First-principles data

DFT (PBEsol) predicts that Sc2In [No. 194] has a calculated density of 5.087 g/cm^3, a mean nearest-neighbour distance of 2.954 Å, an a-axis lattice constant of 4.990 Å, a length of lattice vector c of 6.198 Å and an average In-site bond length (11 nearest neighbors) of 3.133 Å. Measurements on it find a = 5.05, c = 6.3 Å (powder). DFT (PBEsol) predicts that wurtzite magnesium sulfide [No. 186] has a calculated density of 2.079 g/cm^3, a mean nearest-neighbour distance of 2.444 Å, an a-axis lattice constant of 4.025 Å, a length of lattice vector c of 6.415 Å and an average Mg-site bond length (4 nearest neighbors) of 2.446 Å. Experimentally, MgS (cubic, Fm-3m) has a density of 2.68 g/cm³ (theoretical density). DFT (PBEsol) predicts that SrCa2NSb [No. 123] has a calculated density of 4.206 g/cm^3, a mean nearest-neighbour distance of 2.649 Å, an a-axis lattice constant of 4.845 Å, a length of lattice vector c of 5.105 Å, an average distance between Ca and its 2 nearest neighbours of 2.423 Å and an average distance between Sr and its 2 nearest neighbours of 2.553 Å. DFT (PBEsol) predicts that Rb2PtTe2 [No. 71] has a calculated density of 6.034 g/cm^3, a mean nearest-neighbour distance of 3.028 Å, an a-axis lattice constant of 4.001 Å, a lattice constant b of 7.996 Å, a length of lattice vector c of 10.69 Å and an average Te-site bond length (2 nearest neighbors) of 2.640 Å. DFT (PBEsol) predicts that ordered Mg0.5Zn0.5O [No. 160] has a calculated density of 4.259 g/cm^3, a mean nearest-neighbour distance of 1.970 Å, an a-axis lattice constant of 3.234 Å, a length of lattice vector c of 15.71 Å and an average O-site bond length (4 nearest neighbors) of 1.975 Å. DFT (PBEsol) gives MgAlSi [No. 129] a calculated density of 2.462 g/cm^3, a mean nearest-neighbour distance of 2.627 Å, an a-axis lattice constant of 3.980 Å, a length of lattice vector c of 6.759 Å and an average Mg-site bond length (13 nearest neighbors) of 3.119 Å. DFT (PBEsol) predicts that ZnO [F-43m] (+2.4% biaxial strain in the (001) plane) has a calculated density of 5.660 g/cm^3, a mean nearest-neighbour distance of 1.981 Å, a shortest Zn–neighbor distance in the first coordination shell of 1.981 Å, a longest Zn–neighbour distance in the first coordination sphere of 1.981 Å and an εzz (z normal to the (001) plane) of -3.849 %. In experiments on unstrained ZnO (hexagonal, P63mc), the density is 5.66 g/cm³. DFT (PBEsol) predicts that zinc-blende CdSe [F-43m] (+0.8% biaxial strain in the (001) plane) has a calculated density of 5.606 g/cm^3, a mean nearest-neighbour distance of 2.641 Å, a shortest Cd–neighbor distance in the first coordination shell of 2.641 Å, a longest Cd–neighbour distance in the first coordination sphere of 2.641 Å and an εzz (z normal to the (001) plane) of -1.171 %. Measurements on unstrained CdSe (zincblende, F-43m) find a density of 5.74 g/cm³ (300 K). DFT (PBEsol) predicts that ZB gallium arsenide has a calculated density of 5.296 g/cm^3, a mean nearest-neighbour distance of 2.451 Å, an a-axis lattice constant of 5.661 Å and an average As-site bond length (4 nearest neighbors) of 2.451 Å. Experimentally, it has a density of 5.36 g/cm³ (zincblende) and a = 5.653 Å (300 K, bulk). DFT (PBEsol) predicts that MgZnSn [No. 216] has a calculated density of 5.383 g/cm^3, a mean nearest-neighbour distance of 2.753 Å, an a-axis lattice constant of 6.359 Å and an average Zn-site bond length (8 nearest neighbors) of 2.753 Å. DFT (PBEsol) predicts that LaSc3P4 [Pm-3m] has a calculated density of 4.029 g/cm^3, a mean nearest-neighbour distance of 2.736 Å, an a-axis lattice constant of 5.473 Å, an average distance between La and its 6 nearest neighbours of 2.736 Å and an average distance between Sc and its 6 nearest neighbours of 2.736 Å. DFT (PBEsol) gives chalcopyrite CuInS2 [I-42d] a calculated density of 4.844 g/cm^3, a mean nearest-neighbour distance of 2.334 Å, an a-axis lattice constant of 5.484 Å, a length of lattice vector c of 11.05 Å and an average In-site bond length (4 nearest neighbors) of 2.487 Å. Experiment gives it a density of 4.71 g/cm³ (chalcopyrite) and a = 5.52 Å (chalcopyrite, 300 K). DFT (PBEsol) gives cubic perovskite ScRh3B a calculated density of 8.964 g/cm^3, a mean nearest-neighbour distance of 2.205 Å, an a-axis lattice constant of 4.072 Å and an average Sc-site bond length (12 nearest neighbors) of 2.879 Å. Experiment gives ScRh3B (Pm-3m) a = 4.078 Å (antiperovskite). DFT (r2SCAN) predicts that CdAu5 [No. 216] has a calculated density of 15.80 g/cm^3, a mean nearest-neighbour distance of 2.888 Å, an a-axis lattice constant of 7.726 Å and an average Cd-site bond length (16 nearest neighbors) of 3.239 Å. DFT (PBEsol) predicts that ordered InP0.75As0.25 [No. 215] has a calculated density of 4.991 g/cm^3, a mean nearest-neighbour distance of 2.561 Å, an a-axis lattice constant of 5.931 Å and an average As-site bond length (4 nearest neighbors) of 2.610 Å. DFT (PBEsol) gives ordered Ta0.5Nb0.5Si2 [No. 123] a calculated density of 7.404 g/cm^3, a mean nearest-neighbour distance of 2.667 Å, an a-axis lattice constant of 3.255 Å, a length of lattice vector c of 8.178 Å and an average Nb-site bond length (10 nearest neighbors) of 2.687 Å. DFT (PBEsol) gives Al3Sb2As [I-4m2] a calculated density of 4.080 g/cm^3, a mean nearest-neighbour distance of 2.581 Å, an a-axis lattice constant of 4.253 Å, a length of lattice vector c of 17.98 Å and an average Sb-site bond length (4 nearest neighbors) of 2.646 Å. DFT (PBEsol) gives rock-salt SrSe [Fm-3m] a calculated density of 4.652 g/cm^3, a mean nearest-neighbour distance of 3.098 Å, an a-axis lattice constant of 6.196 Å and an average Se-site bond length (6 nearest neighbors) of 3.098 Å. Experimentally, it has a density of 4.54 g/cm³ and a = 6.24 Å (NaCl type). DFT (PBEsol) gives D022 NbPd3 a calculated density of 11.43 g/cm^3, a mean nearest-neighbour distance of 2.742 Å, an a-axis lattice constant of 3.878 Å, a length of lattice vector c of 7.962 Å and an average Pd-site bond length (12 nearest neighbors) of 2.767 Å. In experiments on it, a = 3.87, c = 7.96 Å (diffraction). DFT (PBEsol) gives silver [No. 225] (+1.5% (001) biaxial strain) (remark: doubtful: the k-mesh, or the interpolation on it, may be too coarse) a calculated density of 10.72 g/cm^3, a mean nearest-neighbour distance of 2.851 Å, a shortest Ag–neighbor distance in the first coordination shell of 2.851 Å and an εzz (z normal to the (001) plane) of -2.542 %. In the lab, unstrained Ag (Fm-3m) shows a density of 10520 kg/m³, or 10.52 g/cm³ (293 K, 99.9% purity). DFT (PBEsol) gives zinc-blende GaP [F-43m] a calculated density of 4.155 g/cm^3, a mean nearest-neighbour distance of 2.356 Å, an a-axis lattice constant of 5.440 Å and an average P-site bond length (4 nearest neighbors) of 2.356 Å. When it is measured, the density is 4.13 g/cm³ (theoretical density) and a = 5.45 Å (zincblende, table headed low temperature). DFT (PBEsol) predicts that zinc-blende indium phosphide has a calculated density of 4.760 g/cm^3, a mean nearest-neighbour distance of 2.547 Å, an a-axis lattice constant of 5.881 Å and an average In-site bond length (4 nearest neighbors) of 2.547 Å. Experimentally, it has a density of 4.81 g/cm³ and a = 5.868 Å (zincblende, 77 K). DFT (r2SCAN) predicts that cubic sodium selenoantimonate [No. 217] (+1% (001) biaxial strain) has a calculated density of 3.968 g/cm^3, a mean nearest-neighbour distance of 2.715 Å, a shortest Sb–neighbor distance in the first coordination shell of 2.494 Å and a longest Sb–neighbour distance in the first coordination sphere of 2.494 Å. DFT (PBEsol) predicts that CrB-type BaPb [No. 63] has a calculated density of 7.159 g/cm^3, a mean nearest-neighbour distance of 3.368 Å, an a-axis lattice constant of 5.296 Å, a lattice constant b of 12.63 Å, a length of lattice vector c of 4.778 Å and an average Pb-site bond length (2 nearest neighbors) of 3.101 Å. Experimentally, BaPb (Cmcm) has a = 5.29, b = 12.6, c = 4.78 Å (on the paper's own axes).